crystal; space group; system; functional; remark; result; experimental value
intermetallic TiTa2Mo; No. 216; -; RPA@r2SCAN; -; energy relative to the Immm phase 56.64 meV atom⁻¹; -
Ta2Fe3Ni4; C2/m; on the lattice of V2Fe3Ni4; r2SCAN; -; magnetization M 0.8 μB/atom; -
NiPtSi4; P21212; -; MACE-MPA-0 (machine-learned potential); -; minimum optical phonon frequency ω_min at the Γ point (imaginary modes negative) 92.21 cm⁻¹; -
sodium hexafluorotantalate (NaTaF6); No. 225; (111) biaxial strain, ε = +1%; HSE06+BSE; -; "binding energy of the lowest zero-momentum exciton 4.628 eV; EX (lowest bright state) 5.279 eV; refractive index at λ = 589 nm from the Bethe–Salpeter equation 1.445"; -
murdochite (Cu6PbO8); -; under 6 GPa; WC; -; density of electronic states g(E) within roughly 0.4 eV on either side of the Fermi level 0.419 states/eV per atom; -
potassium mercury bromide KHgBr3; No. 221; -; LDA (VWN); -; calculated Eg 0.0 eV; -
cobalt diselenide (CoSe2); No. 12; under 6 GPa; HISS; -; density of electronic states g(E) within roughly 0.2 eV on either side of the Fermi level 0.138 states/eV per atom; -
alpha-PbO; P4/nmm; +6.75% shear strain between [100] and [001]; optB86b-vdW; -; calculated Eg 1.2 eV; unstrained PbO (tetragonal alpha-PbO, P4/nmm): band gap = 1.9 eV (optical measurement)
LaCoAs; I41md; -; r2SCAN; -; K0 107 GPa; -
Ca4SbBr5; C2/m; -; PBEsol; doubtful; "mean high-frequency relative permittivity 4.329; static refractive index n(0) averaged over directions 2.080"; -
thallium cadmium lead sulfide Tl2CdPbS4; No. 132; -; HSE06; -; density of electronic states g(E) within roughly 0.4 eV on either side of the Fermi level 0.288 states/eV per atom; -
molybdenum chromium antimonide MoCrSb4; No. 8; (001) biaxial strain, ε∥ = +2.4%, ε⊥ = 0; PBEsol+DMFT; -; "largest lasting magnetic moment of any d shell in the paramagnetic regime 3.036 μ_B; maximum short-time (τ = 0) d-shell moment 3.409 μ_B"; -